DFT results

Ir3Ni5 (Cmm2) | PET-OMat-S (machine-learned potential) | V/N: 12.3 Å³/atom
Zr6CoAlSb (P-62m) | MACE-MPA-0 (machine-learned potential) (remark: doubtful: it relaxed to a cell whose proportions differ from the given one's by over 8%) | modulus of rigidity (Hill average): 48.59 GPa | Young's modulus (Voigt–Reuss–Hill average): 127.2 GPa | ω_max(Γ) of the simulation cell: 262.2 1/cm | E − E(P-6 ordering): -8.457 meV/atom
C3NbTa5 (Cm), biaxial ε∥ = -1%, (100) plane | r²SCAN | average DOS within approximately ±0.2 eV of the Fermi level: 0.228 states/eV per atom | strain energy per atom: 4.460 meV/atom | mean biaxial stress (tension positive): -5.363 GPa
manganese chloride (MnCl2) (C2/m), uniaxial [100] strain of +1% | rev-vdW-DF2 | a: 6.370 angstrom | lattice constant b: 3.638 angstrom | unit cell dimension c: 5.757 angstrom | ρ: 3.132 g/cc | mean NN distance: 2.520 angstrom | minimum distance from Cl to its nearest neighbors: 2.520 angstrom [observed: unstrained MnCl2 (scacchite, R-3m): density = 2.977 g/cm³ (298 K, specific gravity)]
B2 tin antimonide | SCAN | average DOS within approximately ±0.2 eV of the Fermi level: 0.562 states/eV per atom | total energy with respect to the P6/mmm structure: 110.4 meV/atom
L12 Ni3Pt (Pm-3m) | PBE | V/N: 12.2 Å³/atom
CNNbTa (R3m), biaxial ε∥ = -2%, (10-10) plane | PET-OMat-S (machine-learned potential) | strain energy per atom: 14.82 meV/atom | mean biaxial stress (tension positive): -10.76 GPa
GaN3ScY (Imm2), at the lattice parameters of YScAlN3 | SCAN | electron band mass: 0.37 mₑ
fluorite cadmium fluoride (Fm-3m), uniaxial [110] strain of -4.5% | PBEsol | electron band mass: 0.37 mₑ [observed: unstrained CdF2 (Fm-3m): electron mass = 0.4 m_e]
NaCl-type aluminum arsenide | LAK | V/N: 18.4 Å³/atom [observed: AlAs (F-43m): volume = 22.67 Å³/atom (diffraction)]
CrN2Zr (P-3m1) | LAK (remark: not the ground state) | average DOS within approximately ±0.2 eV of the Fermi level: 0.228 states/eV per atom | ⟨vF⟩: 5.619 10⁵ m/s | spin polarisation near the Fermi level: 19.10 % | maximum site-projected spin moment: 2.529 μB
ε-indium monoselenide (P-6m2), biaxial ε∥ = -2.4%, (0001) plane | RPBE+D3 | calculated electronic band gap: 0.75 eV [observed: unstrained InSe (P-6m2): band gap = 1.31 eV (4 K, near-band-edge photoluminescence peak)]